DFT results

compound  symmetry  case  functional  remark  result  expt.
K3HCl2  P-3m1  uniaxial [11-20] strain of +0.75%  GGA-PBEsol  -  minimum optical phonon frequency ω_min at the Γ point (imaginary modes negative) 65.82 cm^-1; average high-frequency dielectric constant 2.509; static refractive index n(0) averaged over directions 1.584  -
TiSi2C3  P63mc  ε = +3% along [0001], all other strain components zero  SOGGA11  -  strain energy 12.60 meV/atom; uniaxial tensile stress (negative in compression) 11.93 GPa  -
ordered Cs0.5Rb1.5CuO2  Amm2  -  HSE  -  calculated bandgap energy 1.87 eV  -
Mo3Ru4Al  Cmmm  in the Ta3Ru4Al lattice  r²SCAN  -  average nearest-neighbor distance ⟨dNN⟩ 2.643 Å; average first-shell bond length around the Mo site 2.860 Å  -
WMoRhAg  Pmmm  -  GGA-PBEsol  -  minimum optical phonon frequency ω_min at the Γ point (imaginary modes negative) 85.26 cm^-1  -
HfVC  Pmn21  -  r²SCAN  -  ρ(300 K) 59.9 μΩ cm  -
AlSb (aluminium antimonide)  P63/mmc  -  MACE-MPA-0 (machine-learned potential)  without LO-TO splitting  ω_max(Γ) 223 cm^-1  AlSb (F-43m): highest zone-centre phonon 319 cm⁻¹ (infrared reststrahlen reflectivity)
LiYS2  R3m  -  GGA-PBEsol  doubtful: the cell is unstable against strain in DFT  C11 111.0 GPa; C12 28.75 GPa; C13 13.96 GPa; C33 99.34 GPa; C44 -21.53 GPa  -